GaTe, free-standing 2D crystal, uniaxial ΔL/L<sub>0</sub> = +1.5% along the in-plane direction orthogonal to a shortest lattice vector by SevenNet-l3i5 (machine-learned potential) -> energy relative to the unstrained cell 1.040 meV/atom, uniaxial stress, positive in tension 0.605 N/m
RuFe6 (C2/m), +3% uniaxial strain along [010] by PET-OMat-S (machine-learned potential) -> energy relative to the unstrained cell 6.698 meV/atom, uniaxial stress, positive in tension 6.022 GPa
RbCrGeO<sub>4</sub> (P6<sub>3</sub>, No. 173) by PBE+U -> volume 18.2 Å³ per atom
LiTaO3 (R-3c), -1% uniaxial strain along [0001] by HSE06@PBE (remark: doubtful: the step to a band edge, which was taken from another method's bands, may not hold here) -> calculated smallest direct gap 5.223 eV [experiment: unstrained LiTaO3 (R3c): smallest direct gap 4.9 eV (298 K)]
MgZnO2 (Cm), +1.5% biaxial strain in the (001) plane by DFT (PBEsol) (remark: without LO-TO splitting) -> top optical phonon 534 cm⁻¹
VMnFe<sub>4</sub> (P-6m2, No. 187) by DFT (r2SCAN) (remark: doubtful: the average over energy may be far from the value at the Fermi level itself, and can even change the other way) -> density of states within about 0.4 eV of the Fermi level 0.712 states/eV per atom, spin polarisation near the Fermi level -12.14 %
SrCaSbI (Pmmm, No. 47) by DFT (LDA) -> energy of formation -1.49 eV per atom
DyV<sub>8</sub>As<sub>5</sub> (Pmmn, No. 59) by DFT (PBE) -> volume 15.6 Å³ per atom
rock salt ScN by MACE-MPA-0 (machine-learned potential) -> energy of formation -1.96 eV per atom [experiment: formation enthalpy -68 kcal/mol, or -1.47 eV/atom (298 K)]
InAgB<sub>2</sub>C<sub>2</sub> (P-3m1, No. 164) by DFT (LDA) -> density of states within about 0.2 eV of the Fermi level 0.177 states/eV per atom
ScFeRh (Imma, No. 74) by DFT (PBE) -> longest distance from Fe to its first shell of neighbours 2.541 Å
PbO, free-standing 2D crystal, uniaxial ΔL/L<sub>0</sub> = -1.5% along the in-plane direction orthogonal to a shortest lattice vector by DFT (PBE) -> electron affinity 2.02 eV
BaAg<sub>2</sub>TiSe<sub>4</sub> (I222, No. 23), -2% (010) biaxial strain by DFT (PBE) -> energy relative to the unstrained cell 3.139 meV/atom, mean in-plane stress, positive in tension -0.892 GPa
Cs<sub>2</sub>AgGaCl<sub>6</sub> (P-3m1, No. 164) by SevenNet-l3i5+D3(BJ) (machine-learned potential) -> volume 29.0 Å³ per atom
Ca<sub>6</sub>As<sub>3</sub>Br<sub>2</sub>Cl (P31m, No. 157) by PET-OMAD-S (machine-learned potential) -> volume 30.1 Å³ per atom
rosiaite-type PbSb<sub>2</sub>O<sub>6</sub>, +1.6% (10-10) biaxial strain by DFT (r2SCAN) -> mean electron mass 0.40 electron masses
InGaPSb (P3m1, No. 156) by DFT (PBEsol) -> volume 27.0 Å³ per atom
Ag<sub>2</sub>YInS<sub>4</sub> (I-4, No. 82) by PBE0@PBE -> calculated band gap 3.23 eV
Nb4V2Ge5 (Ibam) by DFT (PBE) -> lattice constant a 8.017 Å, lattice constant b 16.96 Å, lattice constant c 5.139 Å
ZnAuAg2 (Pmm2) by optB88-vdW -> volume 16.8 Å³ per atom
CaZnO<sub>2</sub> (P-4m2, No. 115) by DFT (LDA) -> hole mass (harmonic mean over directions) 1.882 m_e
Mg<sub>3</sub>CdZn<sub>2</sub>Te<sub>6</sub> (P3m1, No. 156) by r2SCAN+D4 -> hole mass (harmonic mean over directions) 0.404 m_e
Ti<sub>2</sub>V<sub>2</sub>CN (C2/m, No. 12) by DFT (PBEsol) -> density of states within about 0.4 eV of the Fermi level 0.618 states/eV per atom
MoReSe<sub>4</sub> (P-6m2, No. 187) by DFT (LDA) -> density of states within about 0.2 eV of the Fermi level 0.560 states/eV per atom
GeSb<sub>2</sub>Te<sub>4</sub>, free-standing 2D crystal by PW91 (remark: doubtful) -> ionization potential 4.64 eV
Nb<sub>2</sub>V<sub>2</sub>WMo (C2/m, No. 12), same cell size and shape as Zr<sub>2</sub>V<sub>2</sub>WMo by DFT (PBE) -> mean distance to the nearest neighbour 2.784 Å, mean distance from the Nb site to its 16 nearest neighbours 3.141 Å
In<sub>2</sub>Ga<sub>2</sub>As<sub>3</sub>Sb (Pm, No. 6) by PET-MAD-S 1.6 (machine-learned potential) -> energy of formation -0.33 eV per atom
AgNiCu2Al4 (Pmmm) by DFT (PBE) (remark: doubtful: it includes the strain energy of another functional's geometry) -> energy of formation -0.22 eV per atom
Ca<sub>2</sub>ZnH<sub>6</sub> (I4/mmm, No. 139) by PET-OMAD-S (machine-learned potential) -> shear modulus (Hill average) 35.15 GPa, Young's modulus (Hill average) 85.87 GPa, elastic constant C11 120.9 GPa, elastic constant C12 3.45 GPa, elastic constant C13 34.04 GPa, elastic constant C33 78.36 GPa
TaVO5 (Cmcm) by hybrid DFT (HSE06) -> calculated band gap 2.22 eV
Ta<sub>2</sub>NbCo<sub>9</sub> (P-3m1, No. 164), +2% (10-10) biaxial strain by PET-MAD-S 1.6 (machine-learned potential) -> volume 12.0 Å³ per atom
Rh by DFT (PBEsol) -> volume 13.5 Å³ per atom [experiment: volume 13.75 Å³/atom (diffraction)]